First-principles data

Compound  Symmetry  System  measured  Method  Remark  Result
CdI2  -  sheet, two layers, parallel, I over a deeper I  -  DFT (LDA)  -  electron affinity 4.0 eV
InGaSeTe  -  isolated sheet, parallel bilayer, Se-on-Te stacking  -  HSE06@PBE  -  calculated direct band gap 0.709 eV
RbNaH$_{2}$O$_{2}$  #6  -  -  DFT-PBEsol  -  electron band mass 0.49 m₀
Ta2Nb2C2TeS  Pmm2  1 + 1 superlattice  -  DFT-r2SCAN  -  volume 15 Å^3/atom
La$_{2}$MnCoGe$_{2}$  #115  -  -  DFT-PBEsol  doubtful  heat of formation -0.6 eV atom⁻¹
C15 YIr$_{2}$  -  -  formation enthalpy = -178 kJ/mol (give or take 0.029, by direct-synthesis calorimetry)  revPBE  doubtful: it includes the strain energy of another functional's geometry  heat of formation -0.8 eV atom⁻¹
Cd3ZnTeSSe2  Pm  1 + 1 superlattice  -  DFT-PBEsol  doubtful: the cells may differ in a second way, such as a distortion that only some of them made, so their differences needn't come from the stated change  mean nearest-neighbour distance 2.504 Å
Al2GeI2  -  sheet  -  LDA (VWN)  -  DOS near E$_{F}$ (about ±0.2 eV) 0.218 states/eV per atom
ruthenium metal  #225  -  Ru (P63/mmc): volume = 13.55 Å³/atom (diffraction)  DFT-PBEsol  -  volume 13 Å^3/atom
YAuZn  #107  -  -  PW91  -  volume 21 Å^3/atom
aluminum arsenide  -  -  volume = 22.67 Å³/atom (diffraction)  GFN1-xTB (tight binding)  -  volume 22 Å^3/atom
TaNbCN  #156  m/n superlattice, m = 4, n = 4  -  SevenNet-0 (machine-learned potential)  -  heat of formation -0.8 eV atom⁻¹